* KNaH4N2 in Pm: PW91 electron band mass 0.44 m_e
* Zn5S2Te3 in R3m, -1.5% uniaxial strain along [1-100]: DFT-PBEsol (remark: doubtful: the gap is so narrow that the bands may be inverted) electron band mass 0.10 m_e
* Ba3GeTe4 in Pm-3m: RPBE electron band mass 0.16 m_e
* Mg5HgO6 in C2/m: DFT-PBE electron band mass 0.29 m_e
* cubic PbTiO3 in Pm-3m, #221, at 8 GPa: DFT-PBEsol (remark: doubtful) electron band mass 0.64 m_e
* AlB3N4 in P3m1, +1% biaxial strain in the (11-20) plane: GFN1-xTB (tight binding) electron band mass 1.88 m_e
* Li3TaO4 in Pmn21, #31: DFT (r2SCAN) electron band mass 0.70 m_e
* CdP2 in P21/c, #14: DFT (r2SCAN) electron band mass 0.24 m_e
* PbZrO2Se in P4/mmm, #123, at 20 GPa: DFT (r2SCAN) (remark: doubtful: the cells may differ in a second way, such as a distortion that only some of them made, so their differences needn't come from the stated change) electron band mass 0.20 m_e
* SiMoN2H4 in Amm2, #38: rev-vdW-DF2 electron band mass 1.65 m_e
* SnSiC2 in P3m1, -3% uniaxial strain along [1-100]: DFT-PBEsol electron band mass 0.39 m_e
* SiGeN2O in P21: DFT-PBEsol electron band mass 0.42 m_e
* Sc4GaN5 in Immm, #71: DFT (r2SCAN) electron band mass 0.32 m_e
* cubic LaAlO3 in Pm-3m, -1.2% biaxial strain in the (111) plane: DFT-PBEsol electron band mass 0.51 m_e
* Al5P2As2Sb in I-4m2, #119: DFT-PBE (remark: doubtful) electron band mass 0.45 m_e
* defect chalcopyrite ZnGa2Te4 in I-4: DFT-PBEsol electron band mass 0.33 m_e
* SrZnF4 in Cmc21, #36, at the lattice parameters of BaZnF4: AM05 electron band mass 0.52 m_e
* ScAlN2 in C2/m, #12: DFT-PBE electron band mass 0.35 m_e
* polar orthorhombic HfO2 in Pca21, #29, (001) in-plane biaxial strain of -1%: DFT-PBE electron band mass 2.06 m_e
* GeSiO4 in I41/amd: WC electron band mass 0.27 m_e
* γ-Ge3N4, +2% strain along the [110] axis, no transverse cell relaxation: DFT-PBE electron band mass 0.17 m_e
* InAlSb2 in P-4m2, #115, +2.4% strain along the [001] axis, no transverse cell relaxation: DFT-PBEsol electron band mass 0.03 m_e
* TiSiC2 in P63mc, #186: PW91 electron band mass 0.36 m_e
* CdSiO3 in C2/m, #12: DFT-PBE electron band mass 0.34 m_e
* InGa2AlO6 in Cm, #8: DFT-PBE electron band mass 0.25 m_e
* Cu2GaAlO4 in Pnnm, -4.5% biaxial strain in the (001) plane, other dimensions held: DFT-PBEsol electron band mass 0.68 m_e
* 2H-CuScO2 in P63/mmc, -3% biaxial strain in the (0001) plane, other dimensions held: DFT-PBEsol electron band mass 1.00 m_e
* hexagonal ZnSe: DFT (r2SCAN) electron band mass 0.13 m_e [experimental value: ZnSe (F-43m): electron mass = 0.17 m_e]
* ZrSi2O6 in C222, #21: DFT-PBEsol electron band mass 0.62 m_e
* GeTeO4 in Cmmm: DFT-PBE (remark: doubtful) electron band mass 0.92 m_e
* WMoS4 in Pm, #6, (001) in-plane biaxial strain of -0.5%: DFT (LDA) (remark: doubtful) electron band mass 0.55 m_e
* cubic SrTiO3 in Pm-3m, -1% uniaxial strain along [110]: DFT-PBEsol electron band mass 0.53 m_e [experimental value: SrTiO3 (Pm-3m): electron mass = 1.5 mₑ (a cyclotron mass, at a low temperature, by quantum oscillations, on electron-doped single crystals)]